We ran PBE+D3(BJ) on La3Sn in Pm-3m and found that its mean atomic volume is 30.5 Å3/atom. As measured, it has a volume of 33.65 Å³/atom (diffraction). When LuSi2 in P6/mmm ((0001) in-plane biaxial strain of +0.5%) is calculated with r2SCAN, the mean atomic volume is 18.1 Å3/atom. In experiments on unstrained LuSi2 (P6/mmm), the volume is 16.31 Å³/atom (diffraction).